Calculated properties

Formula & Space group & Case & Theory & Remark & Calculated VBM–CBM gap [eV] & experimental value \\
\hline
Zr2GeO3 & P-6m2 & - & DFT (PBEsol) & - & 0.00 & - \\
PtAgCuAl & Pmmm & +2% isotropic strain within the (001) plane & DFT (PBE) & - & 0.00 & - \\
VTaO4 & Cmmm & - & DFT (PBEsol) & - & 0.00 & - \\
Li2TaNbO6 & P4/m & - & DFT (PBE) & - & 2.03 & - \\
ordered Mg$_{0.5}$Zn$_{0.5}$O & R$\bar{3}$m & - & PBE0@PBE & - & 5.17 & Mg0.5Zn0.5O (alloy): band gap 4.5 eV (film, metastable solid solution) \\
Cs$_2$MgH$_2$F$_2$ & I4/mmm & -1.5% uniaxial deformation along [001] & HSE06@PBE & - & 5.00 & - \\
Mg$_2$CuZnS$_4$ & P4mm & - & DFT (PBEsol) & - & 0.00 & - \\
wurtzite SnC & - & (0001)-plane biaxial strain: +1.5%, cell clamped out of plane & PBE0@PBE & - & 1.98 & - \\
ordered Hf$_{0.25}$Zr$_{0.5}$Ti$_{0.25}$O$_2$ & P2/m & +2% isotropic strain within the (001) plane & DFT (r2SCAN) & - & 2.67 & - \\
GeSi$_2$N$_4$ & Cc & - & DFT (PBE) & - & 3.13 & - \\
HfZrNi2Si4 & Pm & +3% biaxial strain in the (001) plane & DFT (r2SCAN) & - & 0.00 & - \\
ordered W$_{0.5}$Mo$_{0.5}$S$_{0.5}$Te$_{1.5}$ & Pmc2$_1$ & (001)-plane biaxial strain: +3%, cell clamped out of plane & HSE06@PBE & doubtful: the step to a band edge, which was taken from another method's bands, may not hold here & 0.84 & - \\
ordered W$_{0.75}$Mo$_{0.25}$S$_{0.5}$Se$_{1.5}$ & P3m1 & +1.6% isotropic strain within the (0001) plane & GLLB-SC & - & 0.35 & - \\
ordered In$_{0.5}$Ga$_{0.5}$S$_{0.5}$Se$_{0.5}$ & R3m & +0.8% isotropic strain within the (0001) plane & LDA (VWN) & - & 0.41 & - \\
SnZnSeTe & Pm & - & hybrid DFT (HSE06) & - & 0.16 & - \\
Sr$_2$TiSnO$_6$ & I4/m & - & hybrid DFT (HSE06) & - & 4.73 & - \\
Sn$_2$BiNbO$_6$ & - & ultrathin sheet, +3.2% in-plane biaxial strain & hybrid DFT (HSE06) & - & 3.59 & - \\
Ta$_2$VMoS$_8$ & Pmm2 & - & PBE+D3(BJ) & - & 0.00 & - \\
Ba$_2$TiRuO$_6$ & Fm$\bar{3}$m & initial space group: Fm-3m & DFT (PBE) & - & 0.00 & - \\
BaGeCl$_4$ & P4/nmm & - & HSE06@PBE & - & 3.96 & - \\
CuGaSe2 & Pmn21 & - & DFT (r2SCAN) & - & 0.00 & CuGaSe2 (I-42d): band gap 1.69 eV (single crystal, listed with 7.7 K photoluminescence data) \\
LiInS$_2$ & P3m1 & - & PBE0 & - & 2.30 & LiInS2 (Pna21): band gap 3.57 eV (298 K) \\
ordered In$_{0.75}$Al$_{0.25}$P & R3m & - & DFT (PBEsol) & - & 0.99 & In0.75Al0.25P (alloy, P63mc): band gap 2.05 eV (nanostructure, 300 K, cathodoluminescence) \\
ordered Sn$_{0.75}$Ge$_{0.25}$S$_2$ & - & ultrathin sheet, uniaxial strain ε$_{xx}$ = +3%, x ∥ shortest lattice vector & hybrid DFT (HSE06) & doubtful: the step to a band edge, which was taken from another method's bands, may not hold here & 1.98 & - \\